DFT results

Compound & Space group & Case & experimental value & Method & Remark & Result \\
\hline
GaSc2N3 & P-3m1 & +1% biaxial strain in the (0001) plane & - & PBEsol & - & minimum optical phonon frequency ω_min at the Γ point (imaginary modes negative) 114.3 cm-1; mean clamped-ion dielectric constant 9.731; long-wavelength refractive index n_∞ averaged over polarisation directions 3.119 \\
ScNiBi & F-43m & on the lattice of ScNiSb & - & PBEsol & without LO-TO splitting & top zone-centre optical mode 253 cm-1 \\
HfTa6C7 & Immm & - & - & PBEsol & - & DOS within ~0.4 eV of E_F 0.299 states/eV per atom \\
CeNaO2 & I41/amd & - & - & WC & - & calculated band gap 0.0 eV \\
ZrO2 (zirconium(IV) oxide) & C2/m & - & - & PBEsol & - & harmonic average of the effective mass of holes over crystal directions 4.109 m_0 \\
In2BP3 & P3m1 & - & - & PBEsol & - & mass density 4.481 g cm⁻³; mean nearest-neighbor separation 2.259 angstrom; a-axis lattice constant 3.841 angstrom; c-axis lattice parameter 19.34 angstrom; average nearest-neighbor distance at the 4-coordinate B site 2.202 angstrom \\
InBN2 & P3m1 & - & - & r2SCAN & - & calculated band gap 1.2 eV \\
GaInSc2Y4N8 & Cm & -3.6% biaxial strain in the (001) plane & - & r2SCAN & - & effective mass of electrons 0.31 m_0 \\
Sc2In3AlN6 & Pm & - & - & SevenNet-l3i5 (machine-learned potential) & - & V/N 12 A^3/atom \\
V3NbO8 & P2/m & - & - & PBE & - & DOS within ~0.4 eV of E_F 0.478 states/eV per atom; spin polarization near E_F 92.20 % \\
W4ZrHf & F-43m & - & - & vdW-DF-C09 & - & DOS within ~0.2 eV of E_F 0.438 states/eV per atom \\
NbTaC2 & P4/mmm & +2% biaxial strain in the (110) plane & - & optB88-vdW & - & DOS within ~0.2 eV of E_F 0.347 states/eV per atom; avg. Fermi velocity v_F 8.348 10⁵ m/s \\
Ba2TiSnO6 & Fm-3m & +1.5% biaxial strain in the (110) plane & - & PBE & without LO-TO splitting & top zone-centre optical mode 692 cm-1 \\
orthorhombic tridymite (silicon(IV) oxide) & C2221 & +1.6% uniaxial strain along [100] & - & PBE & - & mean transverse normal strain 0.257 % \\
InS (indium(II) sulfide) & Pnnm & +1.5% shear strain between [100] and [001] & unstrained InS (orthorhombic, Pnnm): smallest direct gap 2.58 eV (single crystal, 10 K, optical absorption) & PBEsol & - & calculated smallest direct gap 1.483 eV \\
NbO2 (niobium(IV) oxide) & R3m & at 8 GPa & NbO2 (I41/a) at ambient pressure: band gap 0.88 eV & r2SCAN & - & calculated band gap 0.0 eV \\
Ge5C3 & Pmm2 & - & - & LAK & - & DOS within ~0.2 eV of E_F 0.089 states/eV per atom \\
WZrGe2Si2 & C2 & - & - & PBEsol & - & V/N 16 A^3/atom \\
HgMn2LiF7 & Imma & - & - & PBE+U & - & a-axis lattice constant 7.525 angstrom; cell length b 7.605 angstrom; c-axis lattice parameter 10.69 angstrom \\
InN (indium mononitride) & - & +3% biaxial strain in the (0001) plane & - & PBEsol & - & strain energy per atom 19.80 meV per atom; average in-plane stress (σ_xx + σ_yy)/2 (tensile > 0) 6.819 GPa \\
Au2P3 & C2/m & +1.5% uniaxial strain along [001] & unstrained Au2P3 (C2/m): volume 18.77 Å³/atom (diffraction) & PET-OMat-S (machine-learned potential) & - & V/N 19 A^3/atom \\
Sc3GaSeTe5 & - & sheet & - & PBEsol & doubtful & electronic density of states at the Fermi level N(E_F) 0.300 states/eV per atom \\
Mn3RhN & Pm-3m & at 3 GPa & - & PBE+rVV10L & without LO-TO splitting & top zone-centre optical mode 608 cm-1 \\
CuScO2 & P-6m2 & - & - & PBEsol & - & heat of formation -2.1 eV per atom \\
Ni2FeMn & Pmmm & +2.4% biaxial strain in the (001) plane, other dimensions held & - & PBEsol & not the ground state & mean nearest-neighbor separation 2.447 angstrom; minimum distance from Fe to its nearest neighbors 2.450 angstrom; distance from Fe to its farthest first-shell neighbor 2.522 angstrom \\
Sn5S9Se & - & sheet & - & r2SCAN & doubtful & IP 6.7 eV \\
MoReO6 & P4/mmm & +2% uniaxial strain along [100], other dimensions held & - & PBEsol & - & DOS within ~0.2 eV of E_F 0.160 states/eV per atom; applied uniaxial stress (σ > 0 for tension) 11.27 GPa \\
2H-germanium & - & - & highest zone-centre phonon 299 cm⁻¹ (4-layer polytype, powder, Raman) & GFN1-xTB (tight binding) & without LO-TO splitting & top zone-centre optical mode 232 cm-1 \\
In2PAs & P-4m2 & - & - & PBE & doubtful: the gap is so narrow that the bands may be crossed or inverted & calculated smallest direct gap 0.128 eV \\
AlGaSeS & P3m1 & +2.4% biaxial strain in the (0001) plane, other dimensions held & - & MACE-MPA-0+D3(BJ) (machine-learned potential) & - & strain energy per atom 10.09 meV per atom; average in-plane stress (σ_xx + σ_yy)/2 (tensile > 0) 2.644 GPa \\
NbTaLa2O8 & C2 & -0.75% biaxial strain in the (100) plane & - & HSE06@PBE & - & calculated smallest direct gap 5.937 eV \\
Hg3SeTe2 & Imm2 & - & - & PBE & - & V/N 35 A^3/atom \\